Simulation summary

Compound, Space group, System, Theory, Result, measured
Zr2SSe3, -, sheet, DFT-LDA, electron affinity 5.50 eV, -
ErVO3, "Pm-3m, cubic", -, GGA-PBEsol, density of states within about 0.2 eV of the Fermi energy 1.749 states/eV per atom; spin polarization near the Fermi level -78.98 %, -
BaPbTi2O6, "Fm-3m, cubic", -, GGA-PBE, "calculated density 6.991 g/cm³; mean nearest-neighbour distance 2.162 angstrom; a 7.987 angstrom; ⟨dNN⟩ (Ba site, 12-fold coordination) 2.824 angstrom", -
Pb4S2SeTe, P2/m, -1% biaxial strain in the (001) plane, HSE, calculated minimum vertical band gap 0.521 eV, -
In2GaAlP4, "Cm, monoclinic", -, GGA-PBE, electron effective mass m* 0.10 m₀, -
Zr2Ni, I4/mcm, at 1.5 GPa, GGA-PBEsol, mean atomic volume 17.5 Å³ per atom, Zr2Ni (I4/mcm) at ambient pressure: volume 18.32 Å³/atom (diffraction)
GeSi2O6, "C222, orthorhombic", at 3 GPa, r²SCAN+D3(BJ)-ATM, mean atomic volume 14.1 Å³ per atom, -
Sr2Cu3InO7, "Pmmm, orthorhombic", +2% uniaxial strain along [001], r²SCAN, density of states within about 0.4 eV of the Fermi energy 0.220 states/eV per atom, -